Q: What does PBEsol give for a sheet of Janus SnSSe in P3m1 (3 layers) (remark: doubtful)?
A: The EA is 5.8 eV.

Q: What does PBEsol give for NiCdZnSn in P3m1 (remark: without LO-TO splitting)?
A: The highest Γ-point phonon frequency is 264 1/cm.

Task: estimate the PBE result for the (010) surface of In4Sn in C2/m (7.1 Å film).
Answer: N(E) within ~0.2 eV of EF 0.600 states/eV per atom

Task: estimate the PBEsol result for W6C5 in C2/m, No. 12.
Answer: formation energy 0.1 eV atom⁻¹

Task: estimate the TPSS result for VMnCr4O8 in F-43m, No. 216 (remark: not the ground state).
Answer: net magnetic moment μ 1.1 Bohr magnetons per atom

Q: What does r2SCAN give for the (11-20) surface of SiGe in P-6m2 (11.7 Å film, hydrogen-capped)?
A: The EA is 3.3 eV.

Q: What does LDA give for Te_Se (next to 3 W) in WTaS3Se in P3m1, No. 156 (1 in every 6 substituted)?
A: The N(E) within ~0.4 eV of EF is 0.343 states/eV per atom.

Q: What does RPBE give for a (010) slab of cobalt monoboride (approx. thickness 11 Å, P instead of the outermost B)?
A: The N(E) within ~0.2 eV of EF is 0.748 states/eV per atom.

Q: What does PBEsol give for Ti2LaKO6 in I-42m, No. 121?
A: The formation energy is -3.1 eV atom⁻¹.

Task: estimate the PBEsol result for Ge2STe in Cm, No. 8.
Answer: unit cell dimension a 7.091 Å, length of lattice vector b 3.976 Å, cell length c 6.796 Å, mass per unit volume 5.600 g/cc, mean NN distance 2.599 Å and conventional unit cell angle β 109.3 degrees

Q: What does PBEsol give for the (100) surface plane of D022 Ni3V in I4/mmm, No. 139 (slab thickness = 5.2 Å)?
A: The vacuum work function is 4.7 eV.

Q: What does PW91 give for the (100) surface of Li3PS4 in I-42m (11.1 Å film) (remark: doubtful: it includes the strain energy of another functional's geometry)?
A: The surface formation energy is 0.4 J m-2.

Q: What does PBE+D3(BJ) give for a two-dimensional (2D) nanosheet of Hf2N2ClBr in R3m, No. 160 (1L nanosheet)?
A: The energy of cleavage is 0.3 J m-2.

Task: estimate the r2SCAN+rVV10 result for a sheet of rhombohedral Bi2Se3 in R-3m (1 layer).
Answer: calculated bandgap 1.2 eV
In experiments on Bi2Se3 (tetradymite-type layered, R-3m), the optical gap is 0.58 eV (few layers, film, 4 layers, optical absorption).

Task: estimate the r2SCAN+D3(BJ) result for P_O (next to 2 Ti) in NbTiBa2O6 in Cmmm, No. 65 (1 in every 18 substituted) (remark: doubtful: it includes the strain energy of another functional's geometry).
Answer: substitution energy E_sub 6.2 eV

Q: What does PW91 give for neutral Co_Pd (site 1 of 2) in Pd2CoRuSi8 in P2/m, No. 10 (24-atom cell, chemical potentials of the pure elements) (remark: doubtful: it includes the strain energy of another functional's geometry)?
A: The ΔEf is -0.9 eV.

Task: estimate the PBEsol result for neutral Vac_Mg (site 1 of 2) in In3Ag3Mg2 in P-6m2, No. 187 (supercell of 24 atoms) (remark: doubtful).
Answer: N(E) within ~0.4 eV of EF 0.335 states/eV per atom

Q: What does PBE give for a two-dimensional (2D) nanosheet of Sb4Se3Te3 in Pm, No. 6 (2-layer-thick film)?
A: The orientationally averaged effective hole mass (harmonic average) is 0.296 mₑ.

Q: What does PBEsol give for neutral Vac_O (site 2 of 2) in HInO2 in Pmn21, No. 31 (supercell of 32 atoms)?
A: The calculated widest DOS gap near the Fermi level EF is 1.558 eV and the calculated occupied-unoccupied gap is 1.558 eV.
In experiments on HInO2 (Pmn21), the optical gap is 3.7 eV (at an unstated temperature, by diffuse reflectance, on a powder).

Task: estimate the LAK result for a neutral Mo-on-W antisite (site 2 of 2) in W2MoN3 in Amm2 (30-atom cell, from the pure elements) (remark: doubtful: it includes the strain energy of another functional's geometry).
Answer: ΔEf -0.6 eV

Task: estimate the HSE06 result for a two-dimensional (2D) nanosheet of Bi3SbSe3Te3 in Pm, No. 6 (1L nanosheet).
Answer: calculated bandgap 0.9 eV

Q: What does PBE give for ZnMgSSe in P3m1, No. 156?
A: The unit cell dimension a is 4.033 Å and the cell length c is 19.92 Å.

Q: What does LDA give for ZrHfS4 in C2/m, No. 12?
A: The calculated minimum direct band gap is 0.617 eV.

Task: estimate the LDA result for Cu2GaBSe4 in I-4.
Answer: C13 74.54 GPa, C33 127.7 GPa and C44 54.12 GPa

Task: estimate the PBEsol result for Ta2YLaO8 in P2, No. 3.
Answer: formation energy -3.5 eV atom⁻¹

Q: What does LDA give for Ti2ZrHf3N6 in Pm, No. 6?
A: The N(E) within ~0.4 eV of EF is 0.361 states/eV per atom.

Task: estimate the MACE-MPA-0+D3(BJ) (machine-learned potential) result for a two-dimensional (2D) nanosheet of Bi2MnSe2Te2 in R-3m, No. 166 (2-layer-thick film).
Answer: energy of cleavage 0.5 J m-2

Task: estimate the PBEsol result for a neutral Be-on-As antisite in K2Be2AsP in P-6m2 (24-atom cell, from the pure elements).
Answer: ΔEf 4.8 eV

Q: What does GFN1-xTB (tight binding) give for SnSi5C6 in Pm, No. 6?
A: The calculated widest DOS gap near the Fermi level EF is 1.693 eV and the calculated occupied-unoccupied gap is 1.693 eV.

Q: What does PBE give for Mn_Cr in Cr4AlCuS8 in I-4m2, No. 119 (1 in every 8 substituted)?
A: The total spin moment per cell is 23 μB and the maximum site-projected spin moment is 2.646 μB.

Q: What does r2SCAN give for Hf_Ta in alpha-elemental tantalum (Hf doping level: 6.25%)?
A: The N(E) within ~0.4 eV of EF is 1.268 states/eV per atom.

Q: What does PET-OMAD-S (machine-learned potential) give for the (001) surface plane of potassium fluoride in Fm-3m, No. 225 (slab thickness = 10.8 Å)?
A: The surface formation energy is 0.2 J m-2.